First-principles data

Calculations on Ho3 Rh9 Si2 Sn3 in P6̄2m with DFT-r2SCAN yield an ω_p of 2.4 eV, a Fermi-surface rms of the electron group velocity of 0.45 ×10⁶ m/s, a N(E_F) for both spins of 0.18 per eV per atom, an electron–phonon coupling constant λ of 0.20, a λ_tr of 0.23 and an energy below which phonons contribute 50% of the transport coupling constant λ_tr of 10 meV.
With DFT-r2SCAN, we obtain for Cu1 Ga1 Ni1 Pt1 in Pmmm an ω_p of 4.1 eV, a Fermi-surface rms of the electron group velocity of 0.55 ×10⁶ m/s, a N(E_F) for both spins of 0.28 per eV per atom, an electron–phonon coupling constant λ of 0.16, a λ_tr of 0.19 and an energy below which phonons contribute 50% of the transport coupling constant λ_tr of 13 meV.
With DFT-PBEsol, we obtain for Fe1 O6 Sb2 in P4₂/mnm a plasma frequency of the majority-spin carriers of 1.4 eV, a majority-spin electronic density of states N_↑(E_F) of 0.017 per eV per atom, an e–ph coupling parameter λ_maj of majority-spin electrons of 0.09, an electron–phonon transport coupling constant λ_tr for majority-spin carriers of 0.10, an ω_p for minority-spin electrons of 1.1 eV and a N(E_F) for minority spin of 0.22 per eV per atom.
With DFT-r2SCAN, we obtain for Al1 Ir1 Rh1 Y2 in Imm2 an ω_p (E ∥ a) of 4.9 eV, a b-axis plasma energy of 2.7 eV and a plasma frequency ω_p along c of 2.4 eV.
With DFT-r2SCAN, we obtain for V3C2 in R-3c an ω_p of 3.7 eV, a Fermi-surface rms of the electron group velocity of 0.27 ×10⁶ m/s, a N(E_F) for both spins of 0.73 per eV per atom, an electron–phonon coupling constant λ of 0.72, a λ_tr of 0.74 and an energy below which phonons contribute 50% of the transport coupling constant λ_tr of 27 meV.
With PBEsol with spin–orbit coupling, we obtain for Ir1 Zr2 in I4/mcm an ω_p of 3.1 eV, a Fermi-surface rms of the electron group velocity of 0.23 ×10⁶ m/s, a N(E_F) for both spins of 1.34 per eV per atom, an electron–phonon coupling constant λ of 1.64, a λ_tr of 1.64 and an energy below which phonons contribute 50% of the transport coupling constant λ_tr of 9.9 meV. As measured, it has an electron–phonon coupling constant of 0.83 (tetragonal CuAl2 type, by McMillan's formula, specific heat and Tc).
With DFT-r2SCAN, we obtain for ZrSi2 in Pnma an ω_p of 2.4 eV, a Fermi-surface rms of the electron group velocity of 0.55 ×10⁶ m/s, a logarithmic average phonon frequency ω_log of 25 meV, a coupling-weighted RMS phonon energy of 30 meV, a λ⟨(ħω)²⟩ of 140 meV² and a phonon energy ħω where cumulative λ(ω) reaches λ/2 of 27 meV.
With DFT-PBEsol, we obtain for Fe6 Ge6 Nb1 in P6/mmm a ħω_p for each spin channel of 1.6 eV, a DOS at E_F per spin channel of 0.57 per eV per atom, a spin-resolved e–ph coupling parameter, either spin of 1.07 and a λ_tr (each spin) of 1.02.
Calculations on La1 Rh2 Sn2 in P4/nmm with PBEsol with spin–orbit coupling yield an ω_p of 3.8 eV, a Fermi-surface rms of the electron group velocity of 0.42 ×10⁶ m/s, a N(E_F) for both spins of 0.69 per eV per atom, an electron–phonon coupling constant λ of 0.62, a λ_tr of 0.65 and an energy below which phonons contribute 50% of the transport coupling constant λ_tr of 8.2 meV.
Calculations on Al1 Pd2 Sr1 in Pmmn with DFT-r2SCAN yield an ω_p of 4.6 eV, a Fermi-surface rms of the electron group velocity of 0.74 ×10⁶ m/s, a logarithmic average phonon frequency ω_log of 14 meV, a coupling-weighted RMS phonon energy of 20 meV, a λ⟨(ħω)²⟩ of 79 meV² and a phonon energy ħω where cumulative λ(ω) reaches λ/2 of 12 meV.
With PBEsol with spin–orbit coupling, we obtain for HfTe4 in P4/mcc an ω_p (E ∥ a) of 2.0 eV and a plasma frequency ω_p along c of 2.7 eV.
With DFT-r2SCAN, we obtain for La1 Ni1 Sn2 Zn1 in P4/nmm an ω_p of 4.1 eV, a Fermi-surface rms of the electron group velocity of 0.62 ×10⁶ m/s, a logarithmic average phonon frequency ω_log of 9.1 meV, a coupling-weighted RMS phonon energy of 13 meV, a λ⟨(ħω)²⟩ of 57 meV² and a phonon energy ħω where cumulative λ(ω) reaches λ/2 of 11 meV.